DFT results

| Compound | Symmetry | System | Functional | Remark | Result | experimental value |
|---|---|---|---|---|---|---|
| hexagonal wurtzite Al0.83Sc0.17N with compensating cation and N vacancies at sublattice site fractions of 2.08% and 2.08% respectively | - | zero stress, one Al39Sc8N47 special quasirandom structure (SQS) | DFT (r2SCAN) | - | lattice constant a 3.189 Å; lattice constant c 5.007 Å | - |
| yttrium-doped HfO2 in the polar Pca2_1 phase, Y on 6.25% of cation sites with compensating V_O on 1.56% of O sites | - | (001) film, in-plane biaxial strain -2%, a single quasi-random Hf30Y2O63 configuration | r2SCAN+rVV10 | not checked against measurements | lattice constant a 5.140 Å; lattice constant b 4.934 Å; lattice constant c 5.141 Å | - |
| CsCl-type LuMg | - | - | DFT (PBEsol) | - | lattice constant a 3.678 Å | a = 3.7 Å (diffraction) |
| ZB Zn0.67Mg0.33O:Na (Na on 4.17% of cation sites, compensating V_O on 2.08% of O sites) | - | zero stress, one Zn30Mg16Na2O47 special quasirandom structure (SQS) | DFT (PBEsol) | not checked against measurements | lattice constant a 4.577 Å | - |
| perovskite SrTiO3 with 4 Ca for Sr in 8 formula units | - | one quasi-random cell, (110) film at +2% biaxial strain, space group P1, pseudocubic axes a ≤ b | DFT (PBEsol) | not checked against measurements; for one orientation of the dopants | lattice constant a 3.838 Å; lattice constant b 3.924 Å; lattice constant c 3.940 Å; volume per formula unit 59.32 Å³ | - |
| La,Al-codoped polar orthorhombic (Pca2_1) ZrO2 with La on 3.12% and Al on 3.12% of the cation sites and compensating vacancies on 1.56% of the O sites | - | zero stress, one Zr30LaAlO63 special quasirandom structure (SQS) | r2SCAN+rVV10 | not checked against measurements | lattice constant a 5.270 Å; lattice constant b 5.047 Å; lattice constant c 5.100 Å | - |
| zinc-blende-type GaN alloyed with Ca and Si at cation fractions of 8.33% and 8.33%, respectively | - | zero stress, one Ga40Ca4Si4N48 special quasirandom structure (SQS) | r2SCAN+rVV10 | not checked against measurements | lattice constant a 4.519 Å | - |
| wurtzite AlN with Be on 8.33% of the cation sites and Hf on 8.33% of the cation sites | - | stress-free, one quasi-random Al40Be4Hf4N48 cell | hybrid DFT (HSE06) | not checked against measurements | lattice constant a 3.135 Å; lattice constant c 4.939 Å | - |
| wurtzite AlN doped with Y (8.33% of all cation sites), with the dopants restricted to alternating c-planes | - | fully relaxed Al44Y4N48 supercell | hybrid DFT (HSE06) | not checked against measurements | lattice constant a 3.166 Å; lattice constant c 5.021 Å | - |
| hexagonal MoS2 | P63/mmc, no. 194 | 2H phase | optB88-vdW | - | lattice constant a 3.194 Å; lattice constant c 12.476 Å | - |
| Be-alloyed rock-salt MgO containing 2 Be in place of Mg per 16 formula units | - | single SQS, (001) film under -1% biaxial strain, space group P1, pseudocubic axes a ≤ b | DFT-LDA | not checked against measurements | lattice constant a 4.094 Å; lattice constant b 4.102 Å; lattice constant c 4.161 Å; volume per formula unit 17.47 Å³; largest deviation of a cell angle from 90° 0.5 degrees | - |
| hexagonal Mg3Ir | P63/mmc, no. 194 | - | DFT (r2SCAN) | - | lattice constant a 4.550 Å; lattice constant c 8.208 Å | a = 4.549, c = 8.229 Å (diffraction) |